Pb₅HgSe₄Te₂ [#187] by LDA → cell volume per atom 34.4 Å3/atom
MgNiGa [#107] by r²SCAN → cell volume per atom 14.4 Å3/atom
CdGa₄Bi₄Se [#160] by PBEsol → cell volume per atom 31.0 Å3/atom
Zr₄IrGa [#97] by LDA → cell volume per atom 18.9 Å3/atom
Sr₃Lu₄O₉ [#155] by PBEsol → cell volume per atom 15.1 Å3/atom
ditungsten nitride [#194], (101̄0) biaxial strain, ε = +1.5% by PBEsol → cell volume per atom 12.2 Å3/atom
silicon-III, +3% [001] uniaxial strain by r2SCANh → cell volume per atom 18.6 Å3/atom; vs experiment: unstrained Si (Ia-3): volume 18.26 Å³/atom (diffraction)
YScAl₄ [#216] by r²SCAN → cell volume per atom 19.1 Å3/atom
AlGa₃P₂Sb₂ [#5] by r²SCAN → cell volume per atom 24.2 Å3/atom
Fe3As2 [P-3m1] by HSE06 (remark: doubtful: the cell isn't fully relaxed) → cell volume per atom 17.2 Å3/atom
iridium [#139] by GFN1-xTB (tight binding) → cell volume per atom 15.5 Å3/atom; vs experiment: Ir (Fm-3m): volume 14.15 Å³/atom (diffraction)
Ba₂Zn [#139] by PBEsol → cell volume per atom 40.2 Å3/atom